Computed values

| crystal | symmetry | system | theory | calculated band-gap energy [eV] | experimental value |
|---|---|---|---|---|---|
| Cl1 Cs1 H1 O1 Rb1 | P1 | biaxially strained by -0.75% in the (001) plane | GW (G₀W₀@HSE06) | 6.03 | - |
| NbS | Cm | - | HSE06 hybrid DFT | 0.00 | - |
| Pd2 W1 | Immm | biaxially strained by +2% in the (001) plane | HSE06 hybrid DFT | 0.00 | - |
| Al1 Ga1 In1 P3 | Cc | - | SOGGA11-X | 4.08 | - |
| Bi2 La1 Mg1 Ni2 | P-3m1 | - | PBEsol+DMFT | 0.00 | - |
| Fr4ZnAs2 | R-3m | - | rVV10 | 0.00 | - |
| GaAl2N3 | I4/mmm | -2.4% biaxial strain in the (001) plane | rSCAN | 3.14 | GaAl2N3 (alloy, P63mc): band gap 4.87 eV (film, optical transmittance and reflectance) |
| Ca1 Ga1 N3 Sr2 | P4/mmm | +3.6% shear deformation between [110] and [001] | HSE06 hybrid DFT | 0.40 | - |
| magnesium germanium diphosphide (MgGeP2) | I-42d | - | LC-ωPBE+SOC | 6.32 | MgGeP2 (sphalerite, F-43m): band gap 2.0 eV |
| Cd1 Cl2 O2 Pb2 | C2/m | - | HSE06 hybrid DFT | 3.35 | - |
| Zr2InN MAX phase | - | uniaxial [0001] strain of -0.75% | r2SCAN+SOC | 0.00 | - |
| ScPdAs | F-43m | - | DFT-LDA | 0.53 | - |
| La1 Li1 S1 Te1 | P3m1 | - | rSCAN | 2.50 | - |
| Ag1 Cu5 Pt4 | Pmmm | - | HSE06 hybrid DFT | 0.00 | - |
| Al1 In1 Mg1 O4 | R3m | uniaxial [0001] strain of +2% | HSE06 hybrid DFT | 4.22 | - |
| RbKBr2F2 | Cmcm | +3% biaxial strain in the (100) plane | HSE06 hybrid DFT | 3.20 | - |
| Na4AgI5 | Immm | - | HSE06 hybrid DFT | 3.46 | - |
| In5 N6 Sc1 | P3m1 | - | r2SCANh | 1.13 | - |
| Ba2CuO3 | Immm | -1.5% biaxial strain in the (001) plane | r2SCAN meta-GGA | 0.00 | - |
| Cu1 Sb2 Zn1 | Amm2 | - | MS-PBEl | 0.00 | - |
| Cd3Zn2S5 | R3m | - | r2SCAN meta-GGA | 1.70 | - |
| Pb1 Sr4 Te5 | I4/mmm | - | HSE06 hybrid DFT | 1.88 | - |
| Cu2ZnSnS2Se2 | C2 | - | ωB97X | 5.44 | - |
| Ru3Pt2Ni | P4/mmm | +1.5% biaxial strain in the (100) plane, other dimensions held | optB86b-vdW | 0.00 | - |
| Co1 Rh1 Sc1 Si2 | I-4m2 | - | HSE06 hybrid DFT | 0.00 | - |
| NaAlSe2 | I4/mcm | - | GW (G₀W₀@HSE06) | 4.00 | - |
| Hf1 Pt2 Se8 Sn1 | P2/m | - | N12-SX | 0.98 | - |
| ordered Cs2Mo0.5W0.5O2S2 | C2 | - | DD-r2SCANH | 4.94 | - |
| tin ditelluride (SnTe2) | R-3m | - | HSE12 | 0.00 | - |
| hydrogen (H) | P6_3/mmc | P = 1 GPa | sX-LDA | 7.96 | H2 (solid, P63/mmc): optical gap 10.9 eV (electronic excitation threshold at zero pressure) |
| Ga2Al5As2Sb5 | R3m | - | DFT-LDA | 0.29 | - |
| Au2 Cu3 | I4/mmm | P = 3 GPa | WC | 0.00 | - |